Task: estimate the r2SCAN+rVV10 result for Rb2Yb5Si12 (space group P-4m2) (ISPIN = 1).
Answer: theoretical bandgap energy 0.0 eV

Q: What does HSE06 hybrid DFT give for Ba2OsH6 (space group Fm-3m)?
A: The theoretical bandgap energy is 3.1 eV.

Task: estimate the HSE06 hybrid DFT result for Cs3ScICl5 (space group C2/c).
Answer: theoretical bandgap energy 4.5 eV

Task: estimate the r2SCAN+rVV10 result for LaAcTh4 (space group P-3m1).
Answer: theoretical bandgap energy 0.0 eV

Q: What does HSE06 hybrid DFT give for ZnO (space group P63mc)?
A: The theoretical bandgap energy is 2.4 eV.
In the lab, ZnO (hexagonal) shows a band gap of 3.3 eV (298 K, direct, approximate).

Q: What does HSE06 hybrid DFT give for CsI3 (space group R-3m)?
A: The theoretical bandgap energy is 2.4 eV.
In the lab, CsI3 (Pnma) shows a band gap of 1.79 eV (single crystal).

Task: estimate the r2SCAN meta-GGA result for SmRu2B2 (space group Fddd) (remark: 4f levels left out).
Answer: theoretical bandgap energy 0.0 eV

Task: estimate the r2SCAN+rVV10 result for LuRu2Ge2 (space group I4/mmm).
Answer: theoretical bandgap energy 0.0 eV

Q: What does r2SCAN meta-GGA give for TmNi2Ge2 (space group I4/mmm) (remark: 4f levels left out)?
A: The theoretical bandgap energy is 0.0 eV.

Q: What does r2SCAN+rVV10 give for BaAlSiH (space group P3m1)?
A: The theoretical bandgap energy is 0.9 eV.

Task: estimate the HSE06 hybrid DFT result for La3CuSnS7 (space group P63).
Answer: theoretical bandgap energy 2.9 eV

Task: estimate the r2SCAN meta-GGA result for Ga2Hf5N6 (space group R-3m).
Answer: theoretical bandgap energy 0.0 eV

Task: estimate the r2SCAN meta-GGA result for HfPd2Zn (space group I4/mmm).
Answer: theoretical bandgap energy 0.0 eV

Q: What does HSE06 hybrid DFT give for BiInGeO6 (space group P312)?
A: The theoretical bandgap energy is 2.2 eV.

Q: What does HSE06+D3 give for Nb2(TeO6)(SeO3)2 (space group P-1) (ISPIN = 1)?
A: The theoretical bandgap energy is 4.3 eV.

Task: estimate the DD-r2SCANH with spin-orbit coupling result for BaGeCl4 (space group P21).
Answer: theoretical bandgap energy 5.7 eV

Task: estimate the r2SCAN meta-GGA result for double perovskite Sr2ScTaO6 (space group P21/c).
Answer: theoretical bandgap energy 4.0 eV

Task: estimate the HSE06 hybrid DFT result for ordered NdPSe0.5S0.5 (space group P-1) (remark: 4f levels left out).
Answer: theoretical bandgap energy 0.8 eV

Q: What does r2SCAN meta-GGA give for Cs6Zn2O5 (space group Cm)?
A: The theoretical bandgap energy is 2.1 eV.

Task: estimate the r2SCAN meta-GGA result for Er2FeSi2 (space group C2/m) (remark: 4f levels left out).
Answer: theoretical bandgap energy 0.0 eV

Task: estimate the HSE06 hybrid DFT result for GeS (space group Pca21).
Answer: theoretical bandgap energy 1.3 eV
As measured, GeS (Pnma) has a band gap of 1.77 eV (298 K).

Q: What does HSE06 hybrid DFT give for Ag2WS4 (space group I-42m)?
A: The theoretical bandgap energy is 2.1 eV.

Q: What does r2SCAN+rVV10 give for Rh2ZrTe4 (space group C2/m)?
A: The theoretical bandgap energy is 0.0 eV.

Q: What does r2SCAN meta-GGA give for ordered MgPtGe0.5Si0.5 (space group P21/m)?
A: The theoretical bandgap energy is 0.0 eV.

Q: What does HSE06 hybrid DFT give for AcPaO4 (space group R-3m)?
A: The theoretical bandgap energy is 3.5 eV.

Q: What does HSE06 hybrid DFT give for Cu2Zn4Si2O9 (space group Cmc21)?
A: The theoretical bandgap energy is 2.5 eV.

Task: estimate the HSE06 hybrid DFT result for TaS2Cl2 (space group P-1).
Answer: theoretical bandgap energy 2.4 eV

Q: What does r2SCAN meta-GGA give for ScMo2CN2 (space group P63/mmc)?
A: The theoretical bandgap energy is 0.0 eV.

Q: What does DD-RSH-CAM with spin-orbit coupling give for Ca3Mg2Sb2Te2 (space group R-3m)?
A: The theoretical bandgap energy is 1.8 eV.

Task: estimate the r2SCAN+rVV10 result for PbLaOSe2 (space group P4/nmm).
Answer: theoretical bandgap energy 0.0 eV

Task: estimate the HSE06 hybrid DFT result for NiFe2As2Te4 (space group P21/c).
Answer: theoretical bandgap energy 0.7 eV

Task: estimate the HSE06 hybrid DFT result for PbSnF6 (space group R-3).
Answer: theoretical bandgap energy 6.7 eV